Compound & Space group & Case & Theory & Remark & Calculated minimum direct band gap [eV] & observed \\
\hline
monoclinic HfCs2S3 & P2_1/m & (010) facet, 7.7 Å thick film & PBEsol & - & 2.562 & - \\
alpha-Al2O3 & R-3c & (0001) surface, 8.7 Å film & PBEsol & - & 4.883 & bulk Al2O3 (R-3c): band gap = 9.0 eV \\
2H-WS2 & P63/mmc & sheet, 5 layers & HSE06@PBE & - & 2.344 & WS2 (P63/mmc): smallest direct gap = 1.97 eV (roughly, as the A exciton's energy, at an unstated temperature, by spectroscopic ellipsometry, on exfoliated multilayer flakes) \\
rhombohedral La2GeBr2 & R-3m & 2D form, 1L nanosheet & PBE0@PBE & - & 1.510 & - \\
orthorhombic AlIn2P3 & Imm2 & (010) facet, 18.2 Å thick film & HSE06@PBE & - & 2.231 & - \\
tetragonal ZnCd2Te3 & I-4m2 & (100) facet, 6.7 Å thick film & PBEsol & - & 1.523 & - \\
rhombohedral TaNaO3 & R3c & (11-20) facet, 8.2 Å thick film & rev-vdW-DF2 & - & 2.916 & bulk TaNaO3 (perovskite, Pnma): band gap = 4.0 eV (powder, solid-state synthesis at 850 °C) \\
rhombohedral Sb2Te3 & R-3m & 2D form, 3 ML & PBE & - & 0.277 & - \\
TaAlO4 & - & thin film exposing the (001) face, thickness ≈ 10 Å, Se substituted for the outermost O & HSEsol & - & 2.199 & - \\
2H-SnS2 & P-3m1 & - & r²SCAN+rVV10 & - & 2.238 & smallest direct gap = 2.88 eV (CdI2 type, single crystal, forbidden direct transitions, optical absorption) \\
Ba3In2O6 & I4/mmm & (101) surface, 12.3 Å film & PBEsol & - & 1.266 & - \\
orthorhombic GeSiO4 & Cmmm & (100) facet, 6.1 Å thick film & HSE06@PBE & - & 5.121 & - \\
hexagonal PbMgNa2 & P6_3/mmc & (10-10) facet, 4.5 Å thick film & TPSS & doubtful: the gap is so narrow that the bands may be crossed or inverted & 0.126 & - \\
rhombohedral Zn4MgS5 & R3m & (11-20) facet, 5.8 Å thick film & HSEsol & - & 3.810 & - \\
diamond-cubic Ge & - & (311) facet, H-passivated thin film, t = 3.5 Å & PBEsol & - & 2.421 & - \\
cubic SnOS & P2_13 & (001) facet, 11.5 Å thick film & HSEsol & - & 1.994 & - \\
trigonal AlIn3N4 & P3m1 & (11-20) facet, 5.1 Å thick film & PBE & - & 0.498 & - \\
hexagonal GeO2 & - & (0001) facet, 7.6 Å thick film & HSE06@PBE & - & 4.605 & bulk GeO2 (hexagonal, quartz type, P3121): band gap = 6.6 eV \\
M'-TaYO4 & - & (010) facet, 5.5 Å thick film & HSE06@PBE & - & 6.614 & bulk TaYO4 (C2/c): band gap = 5.0 eV (transmittance) \\
Ge2N2O & Cmc21 & (010) surface, 11.7 Å film & PBE & - & 1.734 & - \\
trigonal Pb3C2Ge & P3m1 & (11-20) facet, 6.0 Å thick film & PBE & doubtful & 0.389 & - \\
cubic HfOS & P2_13 & (001) facet, 5.6 Å thick film & LDA & - & 2.605 & - \\
rhombohedral MgPbSe2 & R-3m & (11-20) facet, 8.1 Å thick film & HSE06@PBE & - & 2.518 & - \\
orthorhombic HfO2 & Pca2_1 & (100) facet, 5.2 Å thick film & HSE06@PBE & - & 5.937 & bulk HfO2 (phase not stated): smallest direct gap = 5.9 eV \\